According to LDA, Ta2IrCo5 in Amm2 has a D(E) averaged from about 0.2 eV below to about 0.2 eV above EF of 0.874 states/eV per atom.
According to PBE, Ba2HfTaO6 in P4/mmm (remark: doubtful: the k-mesh, or the interpolation on it, may be too coarse) has a D(E) averaged from about 0.2 eV below to about 0.2 eV above EF of 0.202 states/eV per atom.
According to RPBE+D3, hexagonal ordered CuTe₀.₅Se₀.₅ in P6̄m2, hexagonal ((0001) in-plane biaxial strain of -1%) has a D(E) averaged from about 0.2 eV below to about 0.2 eV above EF of 0.593 states/eV per atom, a strain-induced change in total energy of 0.836 meV per atom and a mean in-plane stress (negative in compression) of -0.484 GPa.
At the PBEsol level, tetragonal CoNiAl₂ intermetallic in P4/mmm, tetragonal ((110) in-plane biaxial strain of -2.4%) shows a D(E) averaged from about 0.2 eV below to about 0.2 eV above EF of 0.572 states/eV per atom, a mean carrier speed at the Fermi energy of 4.267 10⁵ m/s, a maximum site-projected spin moment of 0.000 μB, a strain-induced change in total energy of 4.354 meV per atom and a mean in-plane stress (negative in compression) of -2.302 GPa.
According to PBEsol, monoclinic iridium nickel silicide (Ir₃NiSi₄) in Pm, monoclinic has a D(E) averaged from about 0.2 eV below to about 0.2 eV above EF of 0.247 states/eV per atom.
According to LDA, PdPtSbPb in P3m1 has a D(E) averaged from about 0.2 eV below to about 0.2 eV above EF of 0.451 states/eV per atom and a mean carrier speed at the Fermi energy of 7.578 10⁵ m/s.
According to LAK, orthorhombic zirconium titanium niobium nitride (Zr₂Ti₂NbN₅) in Immm, orthorhombic (at p = 16 GPa) has a D(E) averaged from about 0.2 eV below to about 0.2 eV above EF of 0.386 states/eV per atom.
According to PBEsol, hexagonal manganese gallium tin oxide (MnGa₂SnO₆) in P6̄m2, hexagonal has a D(E) averaged from about 0.2 eV below to about 0.2 eV above EF of 0.194 states/eV per atom and a maximum site-projected spin moment of 3.344 μB.
At the PBE level, trigonal tantalum zirconium nitride (TaZrN₂) in P3m1, trigonal (at p = 6 GPa) shows a D(E) averaged from about 0.2 eV below to about 0.2 eV above EF of 0.719 states/eV per atom and a mean carrier speed at the Fermi energy of 2.898 10⁵ m/s.
According to LDA, orthorhombic iridium germanide (IrGe) in Pnma, orthorhombic ((001) in-plane biaxial strain of +0.5%) has a D(E) averaged from about 0.2 eV below to about 0.2 eV above EF of 0.546 states/eV per atom.
According to PW91, tetragonal IrNiCu₄Ga₄ intermetallic in P4mm, tetragonal (remark: doubtful: the k-mesh, or the interpolation on it, may be too coarse) has a D(E) averaged from about 0.2 eV below to about 0.2 eV above EF of 0.446 states/eV per atom.
According to PBE, tetragonal Zn₆Cu₂CO in P4/mmm, tetragonal has a D(E) averaged from about 0.2 eV below to about 0.2 eV above EF of 0.256 states/eV per atom.
At the PBE level, rhombohedral DyZnPO in R3̄m, rhombohedral shows a D(E) averaged from about 0.2 eV below to about 0.2 eV above EF of 3.363 states/eV per atom, a spin polarization around the Fermi energy of -98.52 % and a maximum site-projected spin moment of 4.810 μB.
According to PBE, palladium has a D(E) averaged from about 0.2 eV below to about 0.2 eV above EF of 2.248 states/eV per atom and a mean carrier speed at the Fermi energy of 2.794 10⁵ m/s.
According to WC, TiRh in Pm-3m (on the lattice of FeRh) has a D(E) averaged from about 0.2 eV below to about 0.2 eV above EF of 1.269 states/eV per atom, a mean carrier speed at the Fermi energy of 3.877 10⁵ m/s, a second-order elastic constant C11 of 258.9 GPa, a second-order elastic constant C12 of 340.5 GPa and a second-order elastic constant C44 of 93.57 GPa.
According to RPBE, monoclinic platinum palladium nickel germanide (PtPd₂NiGe₄) in Pm, monoclinic has a D(E) averaged from about 0.2 eV below to about 0.2 eV above EF of 0.331 states/eV per atom.
At the PBEsol level, cubic In₂Cu intermetallic in Fm3̄m, cubic (uniaxial ε_[001] = +1.6%, ε⊥ = 0) shows a D(E) averaged from about 0.2 eV below to about 0.2 eV above EF of 0.344 states/eV per atom, a mean carrier speed at the Fermi energy of 12.62 10⁵ m/s, a strain-induced change in total energy of 2.009 meV per atom and a longitudinal stress in uniaxial tension (+) or compression (−) of 1.911 GPa.
At the PBE level, orthorhombic Ta₃Zn intermetallic in Pmm2, orthorhombic shows a D(E) averaged from about 0.2 eV below to about 0.2 eV above EF of 0.901 states/eV per atom.
According to PBE, tetragonal calcium lead niobium oxide (CaPbNb₂O₆) in P4/mmm, tetragonal has a D(E) averaged from about 0.2 eV below to about 0.2 eV above EF of 0.327 states/eV per atom.
At the TPSS level, rhombohedral dimolybdenum nitride in R3̄m, rhombohedral shows a D(E) averaged from about 0.2 eV below to about 0.2 eV above EF of 0.560 states/eV per atom and a mean carrier speed at the Fermi energy of 4.011 10⁵ m/s.
According to optB88-vdW, delta′-niobium(III) nitride in P6₃/mmc, hexagonal has a D(E) averaged from about 0.2 eV below to about 0.2 eV above EF of 0.198 states/eV per atom and a mean carrier speed at the Fermi energy of 4.633 10⁵ m/s.
At the PBEsol level, orthorhombic AuGa intermetallic in Pnma, orthorhombic shows a D(E) averaged from about 0.2 eV below to about 0.2 eV above EF of 0.227 states/eV per atom and a temperature of fusion (T_fus) of 644.6 K. Experimentally, it has a melting point of 735 K (experimental phase diagram of Cooke and Hume-Rothery).
According to PW91, tetragonal magnesium cadmium silicide (MgCdSi) in I4̄m2, tetragonal has a D(E) averaged from about 0.2 eV below to about 0.2 eV above EF of 0.479 states/eV per atom and a mean carrier speed at the Fermi energy of 6.954 10⁵ m/s.
According to vdW-DF-cx, rhombohedral ScSbSeTe₂ in R3m, rhombohedral (remark: doubtful) has a D(E) averaged from about 0.2 eV below to about 0.2 eV above EF of 0.021 states/eV per atom.
At the revTPSS level, rock-salt indium mononitride (remark: doubtful) shows a D(E) averaged from about 0.2 eV below to about 0.2 eV above EF of 0.012 states/eV per atom.
According to LDA, TaNbAsP in Imm2 (+1% biaxial strain in the (100) plane, other dimensions held) (remark: doubtful: the k-mesh, or the interpolation on it, may be too coarse) has a D(E) averaged from about 0.2 eV below to about 0.2 eV above EF of 0.149 states/eV per atom.
At the WC level, orthorhombic MnFePtNi intermetallic in Pmmm, orthorhombic ((010) in-plane biaxial strain of +3%) (remark: not the ground state) shows a D(E) averaged from about 0.2 eV below to about 0.2 eV above EF of 1.232 states/eV per atom, a mean carrier speed at the Fermi energy of 2.815 10⁵ m/s, a spin polarization around the Fermi energy of 30.70 % and a maximum site-projected spin moment of 2.617 μB.
According to LDA, orthorhombic PdAu₂ intermetallic in Cmcm, orthorhombic has a D(E) averaged from about 0.2 eV below to about 0.2 eV above EF of 0.326 states/eV per atom.
At the vdW-DF-cx level, orthorhombic TiTaCoAl₃ intermetallic in Amm2, orthorhombic ((010) in-plane biaxial strain of +1.5%) shows a D(E) averaged from about 0.2 eV below to about 0.2 eV above EF of 0.477 states/eV per atom, a strain-induced change in total energy of 4.043 meV per atom and a mean in-plane stress (negative in compression) of 2.787 GPa.
At the PBEsol level, rhombohedral ordered InP₀.₅Sb₀.₅ in R3m, rhombohedral (+0.75% [0001] uniaxial strain) shows a D(E) averaged from about 0.2 eV below to about 0.2 eV above EF of 0.049 states/eV per atom, a strain-induced change in total energy of 0.322 meV per atom and a longitudinal stress in uniaxial tension (+) or compression (−) of 0.643 GPa.
At the PBEsol level, orthorhombic Nb₄CN₃ in Cmmm, orthorhombic (shear strain of +3.38% between the [001] and [010] directions) shows a D(E) averaged from about 0.2 eV below to about 0.2 eV above EF of 0.403 states/eV per atom, a strain-induced change in total energy of 5.000 meV per atom and a shear stress of 4.395 GPa.
At the PBE level, monoclinic ordered Al₂Se₁.₅Te₁.₅ in P2/m, monoclinic shows a D(E) averaged from about 0.2 eV below to about 0.2 eV above EF of 0.175 states/eV per atom.